Ti-Hf-Ga compound TiHf2Ga (P4/mmm, #123) by vdW-DF-cx => density of electronic states g(E) within roughly 0.2 eV on either side of the Fermi level 0.836 states/eV per atom
MoOBr2Cl2 (P1, #1) by r2SCAN+D3(BJ) => crystallographic density Dx 3.833 g/cm3, mean nearest-neighbor separation 2.149 Å, average distance between each Cl atom and its closest neighbour 2.298 Å, average distance between each Br atom and its closest neighbour 2.455 Å
beryllium zinc oxide BeZn3O4 (I-42m, #121), 2.5 GPa by HSE06 => computed bandgap energy 3.42 eV
strontium gold arsenide SrAuAs (P-6m2, #187) by r²SCAN => density of electronic states g(E) within roughly 0.2 eV on either side of the Fermi level 0.196 states/eV per atom, mean Fermi velocity ⟨vF⟩ 3.817 10⁵ m/s
Pd-Cd-Zn compound Pd2CdZn6 (P-62m, #189) by GGA-PBEsol (remark: without LO-TO splitting) => highest-frequency Γ mode without LO–TO splitting 202 cm^-1
Ba2MgInZn2Ga4 (C222, #21), (001) plane strained biaxially by -1% by r²SCAN (remark: doubtful) => density of electronic states g(E) within roughly 0.2 eV on either side of the Fermi level 0.401 states/eV per atom
calcium iridium copper carbide Ca2IrCuC (P4/mmm, #123) by PET-OMat-S (machine-learned potential) => wavenumber of the lowest-lying optical phonon at the Brillouin zone centre (negative if imaginary) 11.87 cm^-1
ordered ZnS0.2Se0.8 (R3m, #160), (11-20) plane strained biaxially by -2.4% by GGA-PBEsol (remark: without LO-TO splitting) => highest-frequency Γ mode without LO–TO splitting 329 cm^-1
NaIrS2 (P63/mmc) by LDA (remark: doubtful: it includes the strain energy of another functional's geometry) => E_form -0.79 eV per atom
Sr2MnHgO2Se2 (Cm, #8) by GGA-PBEsol => effective mass of electrons 0.18 m0
La2PSe (R-3m, #166) by GGA-PBEsol => ⟨ρλ⟩ (orientational average) 19.91 10⁻¹⁶ Ω m², ρ0λ within the basal plane 19.25 10⁻¹⁶ Ω m², product of resistivity and electron mean free path along the c direction 21.35 10⁻¹⁶ Ω m², Voigt-Reuss-Hill Poisson ratio ν_VRH 0.269, speed of sound (longitudinal, polycrystalline) 4.749 km/s, isotropic aggregate VS 2.670 km/s
Sc2PS (P4/mmm) by LDA => isotropic aggregate VS 4.558 km/s, Debye temperature from elastic wave velocities 582.6 K
Cs4ZnAsP (R3m) by LDA => V/N 39.9 Å3/atom
hexagonal gadolinium(III) oxide, (10-10) plane strained biaxially by -2.4% by PET-OMat-S (machine-learned potential) => energy difference ΔE with respect to the unstrained lattice 5.881 meV/atom, mean in-plane stress σ∥ (positive = tensile) -2.834 GPa
ordered Sr0.5Ca0.5Br2 (Cmmm, #65) by r²SCAN => static dielectric constant ε0 6.8
CaMgBiH (P4/nmm) by PET-OMAD-S (machine-learned potential) => V/N 21.3 Å3/atom
calcium yttrium carbide CaYC4 (Cmmm, #65), [001] axis strained uniaxially by +3% by HSE06 => wavenumber of the lowest-lying optical phonon at the Brillouin zone centre (negative if imaginary) 96.90 cm^-1
BaSr2MgTe4 (P2/m) by r²SCAN (remark: doubtful) => effective mass of electrons 0.21 m0
baddeleyite-type NbNO (P21/c, #14), (010) plane strained biaxially by +0.5% by PET-OMat-S+D3(BJ) (machine-learned potential) => V/N 11.0 Å3/atom [observed: unstrained NbNO (P21/c): volume = 10.65 Å³/atom (diffraction)]
Ba-Mg-Au compound BaMg2Au2 (I4/mmm, #139) by HSE06 => C33 66.80 GPa, C44 20.68 GPa, Voigt-Reuss-Hill Poisson ratio ν_VRH 0.314, speed of sound (longitudinal, polycrystalline) 3.066 km/s, isotropic aggregate VS 1.597 km/s, Debye temperature from elastic wave velocities 180.4 K
zinc silicide Zn3Si (Pmmm, #47), cell parameters taken from Cu3Si by LDA => computed bandgap energy 0.00 eV
ordered BeSe0.5S0.5 (Cmmm, #65) by PET-OMAD-S (machine-learned potential) => isotropic aggregate VS 3.490 km/s, Debye temperature from elastic wave velocities 457.5 K
ordered Mg0.2Zn0.4Cd0.4Te (P1, #1) by LDA => computed bandgap energy 1.09 eV
Cu2VS4 (P-42m) by optB88-vdW => C33 28.69 GPa, C44 4.28 GPa, Voigt-Reuss-Hill Poisson ratio ν_VRH 0.314
ordered Sr0.5Ca0.5Mg (C2/m, #12) by SevenNet-0 (machine-learned potential) => V/N 34.1 Å3/atom
lead zinc selenide Pb2ZnSe3 (Cc, #9) by GGA-PBEsol => V/N 27.9 Å3/atom
iron pyrite (FeS2), 15 GPa by DSH => computed bandgap energy 2.23 eV
Cs2TiSe3 (Cmcm), +2% biaxial strain in the (010) plane by GGA-PBEsol => energy difference ΔE with respect to the unstrained lattice 3.399 meV/atom, mean in-plane stress σ∥ (positive = tensile) 0.782 GPa
ordered AlP0.75As0.25 (R3m, #160) by r²SCAN => unit-cell edge length a 3.905 Å, lattice constant c 38.27 Å, crystallographic density Dx 2.719 g/cm3, mean nearest-neighbor separation 2.378 Å, d_min(P–first shell) 2.368 Å, distance from P to its farthest first-shell neighbor 2.384 Å
AgAl2O3Br (Cm, #8) by HSE12 => wavenumber of the lowest-lying optical phonon at the Brillouin zone centre (negative if imaginary) 39.20 cm^-1
Fe-Bi compound FeBi2 (I4/mcm, #140) by LDA (VWN) => density of electronic states g(E) within roughly 0.2 eV on either side of the Fermi level 1.007 states/eV per atom, spin polarization around the Fermi energy -59.77 %, largest local magnetic moment (spin contribution) 2.347 μB
titanium tantalum nitride Ti3TaN (Pm-3m, #221) by SevenNet-0 (machine-learned potential) => bulk modulus 128 GPa